First-principles data

PET-MAD-S 1.6 (machine-learned potential) run on NaTaF6 (P4_2/mcm) finished: atomic volume = 13.7 Å³ per atom
r2SCAN+SOC run on Ga4Al3Sb4As3 (Imm2) finished: atomic volume = 26.4 Å³ per atom
PET-OMat-S+D3(BJ) (machine-learned potential) run on Xe (Fm-3m), at 8 GPa finished: atomic volume = 35.6 Å³ per atom
r²SCAN run on HfFe6Ir (P4/mmm) finished: atomic volume = 13.2 Å³ per atom
MS-B86bl run on Pt5Zn (P4/mmm) finished: atomic volume = 14.7 Å³ per atom
vdW-DF-cx run on YBiTe (P4/nmm) finished: atomic volume = 29.2 Å³ per atom
rev-vdW-DF2 run on In2HfBr5I (I4mm) finished: atomic volume = 33.7 Å³ per atom
MS2 run on SiGe (I-4) finished: atomic volume = 21.4 Å³ per atom
GGA-PBEsol run on MgIrZn2O6 (R3), at 5 GPa finished: atomic volume = 10.2 Å³ per atom
GGA-PBEsol run on Nb3Ru4Al (R-3m) finished: atomic volume = 14.9 Å³ per atom
MACE-MPA-0 (machine-learned potential) run on Mn2Co3Au3 (Pmmm) finished: atomic volume = 14.4 Å³ per atom
GGA-PBEsol run on MnP-type MoAs, +1.5% uniaxial strain along [010] finished: atomic volume = 16.0 Å³ per atom
HSE12 run on Fe6InSb (P4/mmm), +3.6% biaxial strain in the (001) plane (remark: doubtful) finished: atomic volume = 15.1 Å³ per atom
GGA-PBEsol run on Sc2Au2Zn3 (C2/m) finished: atomic volume = 17.2 Å³ per atom
GGA-PBEsol run on CaIrSn2 (Cmcm) finished: atomic volume = 21.8 Å³ per atom
r²SCAN run on Ba2Mg6PbSi2 (Cm) finished: atomic volume = 27.4 Å³ per atom
rigid-ion Morse (force field) run on Ca2SnO4 (Pbam), +3% biaxial strain in the (100) plane finished: atomic volume = 13.7 Å³ per atom [experiment: unstrained Ca2SnO4 (Pbam): volume 13.02 Å³/atom (diffraction)]
rSCAN run on V3CuN (Pm-3m) finished: atomic volume = 11.6 Å³ per atom
GGA-PBEsol run on A15 V3Sn, -1.2% uniaxial strain along [111] finished: atomic volume = 14.7 Å³ per atom [experiment: unstrained V3Sn (Pm-3n): volume 15.44 Å³/atom (diffraction)]
GGA-PBEsol run on Sr2LuAsO6 (C2/m) finished: atomic volume = 12.6 Å³ per atom
LDA+U run on CuAg2Se (C2/m) finished: atomic volume = 16.7 Å³ per atom
r2SCAN+D3(BJ)-ATM run on C5H4N2O3Se2 (P-1) finished: atomic volume = 11.8 Å³ per atom
HISS run on Ta2TiMoSi4 (Pmm2) finished: atomic volume = 15.0 Å³ per atom
PET-OMat-S (machine-learned potential) run on UBC (Cmcm), +0.8% biaxial strain in the (001) plane finished: atomic volume = 12.0 Å³ per atom